First-principles data

formula & space group & case & functional & remark & result & expt. \\
\hline
ScGaAl2O6 & R3 & +1% uniaxial strain parallel to [0001] & PBEsol & - & conduction-band effective mass 0.45 m_0 & - \\
delafossite silver aluminate & R-3m & - & PBE+D3(BJ) & doubtful & hole effective mass (harmonic mean over directions) 1.304 m_0 & - \\
VO2 (vanadium dioxide) & Fm-3m & - & PBE & - & near-Fermi-level density of states (DOS, window half-width ≈ 0.2 eV) 0.687 states/eV per atom; Fermi-surface average of vF 1.402 10⁵ m/s; spin polarization near the Fermi level 100 %; VRH shear modulus G 106.8 GPa; isotropic Young's modulus in the Voigt–Reuss–Hill (VRH) scheme 281.7 GPa; maximum spin magnetic moment on a single atom 0.948 μB & - \\
La2RuSbO6 & Fm-3m & - & LDA & without LO-TO splitting & ω_max(Γ) 692 cm⁻¹ & - \\
ZrSnS4 & P2/m & at 1.5 GPa & PET-MAD-S 1.6+D3(BJ) (machine-learned potential) & - & cell volume per atom 22.0 Å³/atom & - \\
Ti2Ni2InP & R3m & cell parameters taken from Ti2Ni2AlP & revPBE+U & - & computed energy band gap 0.00 eV & - \\
Li5InP & P4/mmm & - & PET-OMat-S (machine-learned potential) & - & lowest Γ-point phonon frequency excluding acoustic modes (imaginary reported as negative) 91.78 cm⁻¹ & - \\
SrGaSnH & P3m1 & - & r²SCAN & - & cell volume per atom 22.1 Å³/atom & volume = 22.59 Å³/atom (diffraction) \\
LaInTe3 & P3m1 & - & MACE-MPA-0+D3(BJ) (machine-learned potential) & - & VRH shear modulus G 7.62 GPa; isotropic Young's modulus in the Voigt–Reuss–Hill (VRH) scheme 21.25 GPa; elastic stiffness coefficient c11 41.26 GPa; elastic stiffness coefficient c12 27.01 GPa; elastic stiffness coefficient c13 30.28 GPa; elastic stiffness coefficient c33 43.14 GPa & - \\
AlInGa4P4As2 & Cm & (100)-plane biaxial strain: +2%, cell clamped out of plane & HSE06 & - & computed Eg (direct) 1.764 eV & - \\
Co6HfZr2Si6 & C2/m & +3% isotropic strain within the (100) plane & PBE & - & first-shell Co bond distance (max.) 2.266 Å; εzz (z normal to the (100) plane) -2.412 % & - \\
Ag2ZnC4N4S4 & C2/c & - & PBE & - & computed energy band gap 3.12 eV & - \\
TiTa2V5C4 & P3m1 & -3% isotropic strain within the (0001) plane & PBEsol & - & a 2.862 Å; cell parameter along the c axis 18.84 Å; density 8.853 g/cm^3; nearest-neighbor distance averaged over all atoms 2.026 Å; shortest center-to-vertex distance in the Ti coordination polyhedron 2.081 Å; first-shell Ti bond distance (max.) 2.081 Å & - \\
ordered ZnS0.6Te0.4 & C2 & - & PBEsol & - & shortest center-to-vertex distance in the S coordination polyhedron 2.333 Å; first-shell S bond distance (max.) 2.358 Å & - \\
BaSi6N8 & Imm2 & strained +3.6% in shear between [001] and [010] & r²SCAN & - & nearest-neighbor distance averaged over all atoms 1.784 Å; shortest center-to-vertex distance in the Si coordination polyhedron 1.667 Å; first-shell Si bond distance (max.) 1.766 Å & - \\
BaPbSn2O6 & I4mm & - & MACE-MPA-0 (machine-learned potential) & without LO-TO splitting & ω_max(Γ) 660 cm⁻¹ & - \\
La2TiN2S2 & P-6m2 & - & PET-MAD-S 1.6 (machine-learned potential) & - & B0 104 GPa & - \\
Ti5Si3 (pentatitanium trisilicide) & P63/mcm & - & PBE & - & cell volume per atom 15.5 Å³/atom & volume = 15.57 Å³/atom (diffraction) \\
ordered In0.25Al0.75P & Pm & - & PBEsol & - & shortest center-to-vertex distance in the P coordination polyhedron 2.336 Å; first-shell P bond distance (max.) 2.534 Å & - \\
Rb2Se3 & Cmc21 & -0.75% uniaxial strain parallel to [010] & PBEsol & - & computed energy band gap 0.62 eV & - \\
AlBN2 & Cm & +4.5% uniaxial strain parallel to [010] & mBJ & - & computed Eg (direct) 4.476 eV & - \\
Ga2LuAlO6 & R3 & - & RPBE & doubtful: it includes the strain energy of another functional's geometry & E_form -2.26 eV per atom & - \\
Ta2O5 (tantalum pentoxide) & Cmmm & +2.4% isotropic strain within the (010) plane & PBEsol & - & cell volume per atom 14.3 Å³/atom & unstrained Ta2O5 (Pmmm): volume = 12.73 Å³/atom (diffraction) \\
Ga2SbBi & R3m & - & r2SCAN+SOC & - & computed energy band gap 0.00 eV & - \\